Simulation summary

Calculations on orthorhombic ordered Hf0.5Ti0.5O2 (P2_12_12, no. 18) with PBEsol yield a formation energy of -3.28 eV/atom. Measurements on HfTiO4 (orthorhombic alpha-PbO2 type, disordered, Pbcn) find a formation enthalpy of -2034 kJ/mol (powder, 298 K, oxide-melt solution calorimetry with tabulated oxide enthalpies).
Calculations on the (010) facet of monoclinic ordered Sc0.75In0.25N (P2_1/m, no. 11) (slab thickness = 6.5 Å) with PBE yield an IP of 4.09 eV.
With PET-OMAD-S+D3(BJ) (machine-learned potential), we obtain for monoclinic ordered Ga0.8Al0.2As0.2P0.4Sb0.4 (Cm, no. 8) a formation energy of -0.21 eV/atom.
Calculations on MoFe2B4 (Immm) with PBEsol yield a unit-cell edge length a of 2.963 Å, a b-axis length of 3.069 Å, a c of 12.52 Å, a density ρ of 7.316 g/cm³, a mean nearest-neighbour distance of 1.934 Å and a shortest nearest-neighbor distance of 1.780 Å. Measurements on it find a = 2.984, b = 3.128, c = 12.7 Å (diffraction, on the paper's own axes).
With r2SCAN, we obtain for a neutral Hf antisite on the Ti site in rhombohedral TiHfCN (R3m, no. 160) (28-atom supercell, referenced to the pure elements) a defect formation energy of -0.19 eV.
Calculations on N at the O position (next to 4 Mg and 2 Zn) in tetragonal ordered Mg0.5Zn0.5O (P4/mmm, no. 123) (site fraction 1/16) with SevenNet-0 (machine-learned potential) yield a substitution energy of 4.55 eV.
Calculations on Zn at the Ga position (site 3 of 4) in trigonal ordered GaSe0.75S0.25 (P3m1, no. 156) (site fraction 1/16) with SevenNet-l3i5+D3(BJ) (machine-learned potential) yield a substitution energy of 0.72 eV.
With r2SCAN, we obtain for P at the O position in a sheet of stannic oxide (with 7.14% phosphorus) (remark: doubtful) an electron affinity χ of 6.44 eV.
Calculations on the (11-20) facet of L11 NiCu (slab thickness = 6.3 Å) with PBE yield a magnetic moment of 0.21 μB/atom.
Calculations on K at the Ba position in hexagonal Ba2H3NO6 (P-62m, no. 189) (site fraction 1/4) with HSE06 yield a calculated max. energy gap near EF of 4.010 eV, a calculated E_gap (HOMO-LUMO) of 0.164 eV, a net μ_spin per cell of 1 Bohr magnetons and a highest spin moment of any atom of 0.139 Bohr magnetons.
With PBE, we obtain for the (11-20) facet of NiAs-type zirconium monotelluride (slab thickness = 5.6 Å) an E_surf of 0.83 J/m^2.
With MACE-MPA-0 (machine-learned potential), we obtain for Ti substituting for W in W2MoN3 (P-6m2) (1 in 8) a substitution energy of -2.74 eV.